Computed values

chalcopyrite ZnSnP₂ / the RPA on formation and cohesion (on PBEsol's orbitals) / RPA cohesive energy: 2.99 eV atom⁻¹
β-ZrSi (Cmcm) / the RPA on formation and cohesion (on PBEsol's orbitals) / RPA cohesive energy: 6.11 eV atom⁻¹
cubic CsLiMoO₄ / the RPA on formation and cohesion (on PBEsol's orbitals) / RPA cohesive energy: 4.80 eV atom⁻¹ / RPA-calculated E_form: -2.20 eV atom⁻¹
Y2InGe2 (P4/mbm) / the RPA on formation and cohesion (on PBEsol's orbitals) / RPA cohesive energy: 4.33 eV atom⁻¹
hexagonal CsMgCl₃ (P6₃/mmc) / the RPA on formation and cohesion (on PBEsol's orbitals) / RPA cohesive energy: 3.31 eV atom⁻¹ / RPA-calculated E_form: -2.28 eV atom⁻¹
cubic TcAl₁₂ (Im3̄) / the RPA on formation and cohesion (on PBEsol's orbitals) / RPA cohesive energy: 3.67 eV atom⁻¹ / RPA-calculated E_form: -0.18 eV atom⁻¹
tetragonal ZrAl (P4/mmm) / the RPA on formation and cohesion (on PBEsol's orbitals) / RPA cohesive energy: 5.07 eV atom⁻¹
tetragonal RbInSn (P4/nmm) / the RPA on formation and cohesion (on PBEsol's orbitals) / RPA cohesive energy: 2.33 eV atom⁻¹
CsCl-type LiPd (Pm-3m) / the RPA on formation and cohesion (on PBEsol's orbitals) / RPA cohesive energy: 2.89 eV atom⁻¹ / RPA-calculated E_form: -0.39 eV atom⁻¹
NiAs-type CoSb (P63/mmc) / the RPA on formation and cohesion (on PBEsol's orbitals) / RPA cohesive energy: 3.67 eV atom⁻¹
orthorhombic Ag₃Sb (Pmmn) / the RPA on formation and cohesion (on PBEsol's orbitals) / RPA cohesive energy: 2.67 eV atom⁻¹ / RPA-calculated E_form: 0.03 eV atom⁻¹; vs observed: formation enthalpy = 0.841 kJ/mol, or 0.00218 eV per atom (extrapolated from 350–500 K, at 298 K, by a solid-state galvanic cell)
tetragonal Rh₂TiAl (I4/mmm) / the RPA on formation and cohesion (on PBEsol's orbitals) / RPA cohesive energy: 5.61 eV atom⁻¹